Computed values

Within DFT-PBE, tetragonal ScTaFe3Pt3 in P-4m2 is found to have a lattice constant a of 3.848 Å, a lattice constant c of 7.941 Å, a density of 13.82 g/cm³, a mean distance to the nearest neighbour of 2.692 Å, a shortest distance from Sc to its first shell of neighbours of 2.721 Å and a longest distance from Sc to its first shell of neighbours of 2.860 Å.
Within DFT-PBE, aluminium nitride is found to have a calculated smallest direct gap of 4.165 eV. As measured, AlN (P63mc) has a band gap of 6.2 eV (wurtzite, 300 K, direct).
Within DFT-r2SCAN, orthorhombic silicon(IV) oxide in Fddd (+0.5% [100] uniaxial strain) is found to have a calculated smallest direct gap of 6.296 eV. As measured, unstrained SiO2 (P42/mnm) has an optical gap of 8.75 eV (single crystal, 290 K, optical absorption threshold).
Within DFT-PBEsol, rhombohedral NaAgClBr in R3m (-0.75% biaxial strain parallel to (0001)) is found to have a lattice constant a of 4.026 Å, a lattice constant c of 19.30 Å, a density of 4.526 g/cm³, a mean distance to the nearest neighbour of 2.784 Å, a shortest distance from Na to its first shell of neighbours of 2.784 Å and a longest distance from Na to its first shell of neighbours of 2.954 Å.
orthorhombic TaW in Cmmm was studied in DFT-PBEsol, where its density of states within about 0.2 eV of the Fermi level equals 0.760 states/eV per atom and its mean Fermi velocity equals 6.293 10⁵ m/s.
3C-carborundum in F-43m (-2% biaxial strain parallel to (111)) was studied in GW (G0W0@PBE), where its calculated band gap equals 2.03 eV. When unstrained SiC (3C, F-43m) is measured, the band gap is 2.3 eV (indirect).
TiV2NbO8 in Cmmm was studied in revPBE (remark: doubtful: it includes the strain energy of another functional's geometry), where its formation energy equals -2.47 eV/atom.
Within vdW-DF-cx, ScAuH2F2 in R3m is found to have a volume of 13.3 Å³/atom.
Within DFT-PBE, hexagonal ordered Ru2Si0.5Ge0.5 in P-6m2 is found to have a density of 10.09 g/cm³, a mean distance to the nearest neighbour of 2.507 Å, a lattice constant a of 4.255 Å, a lattice constant c of 5.299 Å and a mean distance from the Ru site to its first shell of neighbours of 2.728 Å.
bct elemental silicon in I4/mmm was studied in DFT-PBEsol, where its volume equals 21.5 Å³/atom. Experimentally, Si (Fd-3m) has a volume of 20.02 Å³/atom (298 K, diffraction).
Within DFT-PBE, orthorhombic ScInAlN3 in Imm2 (-1% [100] uniaxial strain) is found to have a volume of 11.0 Å³/atom.
Within DFT-PBEsol, monoclinic Pd3Cd3As2 in Pm (lattice parameters set to Pd3Cd3Sb2 values) is found to have a density of states at the Fermi level of 0.462 states/eV per atom.